## K₂PdC₂ (space group P3̄m1), +0.5% strain applied along the [0001] axis
PBEsol results
remark: doubtful
directional harmonic mean hole mass ⟨1/mh*⟩⁻¹: 0.754 m0

## cubic BAs (space group F4̄3m)
HSE06@PBE results
calculated smallest direct gap: 4.106 eV
experiment: smallest direct gap 4.12 eV (298 K, ellipsometry)

## ilmenite-type MgGeO₃
SCAN results
remark: doubtful: it includes the strain energy of another functional's geometry
enthalpy of formation: -2.42 eV/atom
experiment: MgGeO3 (phase not stated): formation enthalpy -1208.3 kJ/mol (298 K)

## AlZrC2 (space group R-3m)
PET-OMat-S (machine-learned potential) results
bulk modulus K: 178 GPa

## CuAu-ordered Ga2PAs (space group P-4m2), +2.25% biaxial strain in the (001) plane, other dimensions held
PBE+D3 results
E_strained − E_unstrained: 11.03 meV atom⁻¹
direction-averaged in-plane stress σip (positive for tension): 3.427 GPa

## BeCdSeTe (space group Pmm2)
PBEsol results
calculated band gap Eg: 0.99 eV

## α-Ti
RPBE results
average DOS within approximately ±0.2 eV of the Fermi level: 1.115 states/eV per atom
average vF: 2.539 10⁵ m/s
free-carrier plasma energy averaged over all directions: 3.704 eV
ħω_p,ab: 3.664 eV
Drude plasma energy ħω_p along the c axis: 3.782 eV
⟨ρλ⟩ (orientational average): 12.10 10⁻¹⁶ Ω m²
experiment: plasma energy 2.52 eV (Drude fit by eye to infrared optical constants)

## BeZnS₂ (space group R3m), +1% strain applied along the [0001] axis
HSE06@PBE results
calculated band gap Eg: 3.86 eV

## NaBiS₂ (space group R3̄m)
HSE06@PBE results
calculated smallest direct gap: 2.252 eV
experiment: NaBiS2 (alloy, Fm-3m): band gap 1.4 eV (nanostructure, optical absorption)

## cubic K₃Sb
PBEsol results
cell volume per atom: 37.0 Å3/atom
experiment: volume 38.29 Å³/atom (diffraction)

## AlBP₂ (space group P4̄m2)
PET-OMat-S (machine-learned potential) results
average lattice thermal conductivity at 300 K: 88.52 W/(m·K)
κph(300 K) perpendicular to the c axis: 94.43 W/(m·K)
lattice contribution to the c-axis thermal conductivity at 300 K: 76.70 W/(m·K)
isotropic average of the lattice thermal conductivity tensor at 300 K in the absence of isotopic disorder: 89.75 W/(m·K)

## TiNi₂Sn (space group Fm3̄m)
PBEsol results
remark: without LO-TO splitting
maximum zone-center phonon frequency (no LO-TO splitting): 217 cm^-1

## wurtzite GeC, at 4.5 GPa
PBEsol results
average electron effective mass: 0.33 m0

## Ga₂AlN₃ (space group P3m1)
PBEsol results
Debye temperature from elastic wave velocities: 682.9 K

## AlNi (space group R3̄m)
PET-OMAD-S (machine-learned potential) results
bulk modulus K: 137 GPa
experiment: AlNi (Pm-3m): bulk modulus 166 GPa

## rock-salt ScS (space group Fm3̄m), at 4 GPa
MACE-MPA-0 (machine-learned potential) results
cell volume per atom: 17.0 Å3/atom
experiment: ScS (Fm-3m) at ambient pressure: volume 17.23 Å³/atom (diffraction)